Computed values

rVV10 run on BiTeBr (P63mc) finished: formation energy per atom = -0.6 eV per atom; vs observed: BiTeBr (P3m1): formation enthalpy -127.2 kJ/mol (298 K, from decomposition vapour pressure data)